Calculated properties

We ran vdW-DF-C09 on an isolated sheet of Ag4BrClI2 (space group I4mm) (1 layer) (remark: doubtful) and found that its valence band maximum below the vacuum level is 6.36 eV.
We ran GFN1-xTB (tight binding) on Si (space group Cmcm) and found that its volume is 22.0 A^3/atom. In the lab, Si (Fd-3m) shows a volume of 20.02 Å³/atom (diffraction).
When the Pt(Ru) defect in ThRu2 (space group I4_1/amd) (under +1% of biaxial strain in the (001) plane, 1 in 16) is calculated with DFT (PBEsol), the energy of substitution is -1.32 eV.
We ran DFT (PBE) on ordered Hg0.5Zn0.5Se (space group R3m) and found that its volume is 27.0 A^3/atom.
We ran DFT (PBEsol) on Zn substituting for Co in hcp Co (space group P63/mmc) (6.25% Zn) and found that its density of states N(E) averaged over approximately E_F ± 0.4 eV is 0.990 states/eV per atom, its spin polarization ratio near the Fermi energy is -48.84 %, its total magnetic moment per cell is 22.92 μ_B and its maximum site-projected spin moment is 1.609 μ_B.
We ran DFT (PBE) on the (1 0 0) Fe2GaAs surface (space group P2_1) (4.5 Å film) (remark: doubtful) and found that its workfunction is 4.40 eV.
We ran HSE06@PBE on an isolated sheet of GeSi3H (with Cl for the outermost H) and found that its theoretical bandgap energy is 1.09 eV.
We ran DFT (PBE) on the La(Ba) defect (site 3 of 3) in Ba4Nb2O9 (space group P6_3/m) (1 in 8) (remark: doubtful) and found that its total magnetic moment per cell is 0.267 μ_B and its maximum site-projected spin moment is 0.063 μ_B.